Volume: calculated and measured

Cu4NiSi2S7 (C2). Measurements give 17.69 Å³/atom (diffraction). Calculations give 17.33 Å³/atom with DFT (r2SCAN), 16.98 Å³/atom with DFT-PBEsol, 17.71 Å³/atom with DFT-PBE and 17.62 Å³/atom with PET-OMat-S (machine-learned potential).

CdC4O4·2H2O (P21/c). Experiment gives 10.07 Å³/atom (291 K, diffraction). Calculations give 9.77 Å³/atom with r2SCAN+rVV10.

MoSi2-type Zr2Cu. In the lab it is 19.33 Å³/atom (diffraction). Calculations give 20.41 Å³/atom with vdW-DF2, 18.1 Å³/atom with DFT (LDA), 19.12 Å³/atom with r2SCAN+rVV10, 19.56 Å³/atom with MACE-MPA-0 (machine-learned potential), 19.32 Å³/atom with DFT (r2SCAN), 18.67 Å³/atom with DFT-PBEsol, 19.32 Å³/atom with PET-MAD-S 1.6 (machine-learned potential) and 19.49 Å³/atom with DFT-PBE.

LaNiO3 (R-3c). In the lab it is 11.25 Å³/atom (diffraction). Calculations give 11.48 Å³/atom with DFT-PBE, 11.14 Å³/atom with r2SCAN+rVV10, 11.26 Å³/atom with r2SCAN+U+rVV10, 11.26 Å³/atom with DFT (r2SCAN), 11 Å³/atom with hybrid DFT (HSE06), 11.74 Å³/atom with PBE+U, 10.9 Å³/atom with HSEsol and 10.94 Å³/atom with DFT-PBEsol.